Calculated properties

Compound & Space group & Theory & ΔH$_{f}$ [eV/atom] & experiment \\
\hline
BaZrO3 & I4/mcm & PBEsol & -3.39 & BaZrO3 (cubic perovskite, Pm-3m): formation enthalpy = -1780 kJ/mol (powder, 298.15 K, emf third-law analysis combined with binary oxide data) \\
CuSi & F$\bar{4}$3m & SevenNet-0 (machine-learned potential) & 0.58 & - \\